- Hg₃Se₂Te [C222, #21]: LC-ωPBE calculated band-gap energy 3.7 eV
- gallium vanadate (GaVO₄) [F4̄3m, #216], on the lattice of AlVO4: DFT-HSE06 (remark: without LO-TO splitting) highest phonon wavenumber at q = 0 (without LO–TO splitting) 1161 cm-1
- Co₂NiGe₂ [R3m, #160], +1.6% uniaxial strain along [11-20], other dimensions held: DFT-PBEsol lowest optical phonon frequency at Γ (imaginary shown as negative) 128.2 cm-1
- MgSc₂Hf [Cmmm, #65]: DFT-HSE06 atomic volume 24 Å^3/atom
- ScLaAgCu [F4̄3m, #216]: DFT-PBEsol (remark: without LO-TO splitting) highest phonon wavenumber at q = 0 (without LO–TO splitting) 154 cm-1
- Y₃ZnGa₃Ge₂ [P6̄2m, #189]: DFT-PBEsol elastic stiffness c33 150.5 GPa, elastic stiffness c44 55.29 GPa, Hill-averaged Poisson ratio 0.269, aggregate compressional wave velocity V_P 4.694 km/s, S-wave velocity of the polycrystalline material 2.639 km/s, Debye temperature Θ_D from the average sound velocity 325.1 K
- monoclinic zinc tungstate, +1% uniaxial strain along [010]: DFT-PBEsol (remark: without LO-TO splitting) highest phonon wavenumber at q = 0 (without LO–TO splitting) 878 cm-1; vs measured: unstrained ZnWO4 (P2/c): highest zone-centre phonon 906 cm⁻¹ (Raman spectroscopy)
- Ti₃Mo [Amm2, #38]: DFT-HSE06 electronic DOS in a window of about ±0.2 eV centered on the Fermi energy 0.954 states/eV per atom, Fermi velocity averaged over the Fermi surface 3.221 10⁵ m/s
- Ge₂Sn₄SiC [Amm2, #38], +0.8% uniaxial strain along [100]: DFT-PBEsol lowest optical phonon frequency at Γ (imaginary shown as negative) 38.22 cm-1
- Cd2Pb2SSe3 [P3m1]: PET-OMAD-S (machine-learned potential) atomic volume 32 Å^3/atom
- K₂ZrCl₂I₄ [C2/m, #12]: PBE0 calculated minimum vertical band gap 3.479 eV
- MgYAu₂ [Fm3̄m, #225]: DFT (LDA) bulk modulus B 105 GPa
- Nb₅Pb [Cmmm, #65]: DFT-PBEsol atomic volume 18 Å^3/atom
- Zn3BN3 [P4/mmm]: DFT (LDA) electronic DOS in a window of about ±0.2 eV centered on the Fermi energy 0.070 states/eV per atom
- wolframite-type NiMoO4 [P2/c], -2.4% uniaxial strain along [100]: PBEsol+DMFT (remark: not the ground state) calculated band-gap energy 2.6 eV; vs measured: unstrained NiMoO4 (P2/c): band gap 1.7 eV (polycrystal, 295 K, optical reflectance edge)
- RbLiGa₂S₄ [I4̄, #82]: r²SCAN+D3(BJ) (remark: doubtful: it includes the strain energy of another functional's geometry) enthalpy of formation -1.2 eV/atom